Calculated properties

Compound; Space group; System; Method; Volume [Å³ per atom]; experiment
zinc selenide; -; +2% biaxial strain parallel to (001); Stillinger-Weber (force field); 23; unstrained ZnSe (F-43m): volume = 22.76 Å³/atom (diffraction)
In2BAsSb2; I-4m2, no. 119; -; DFT (PBEsol); 26; -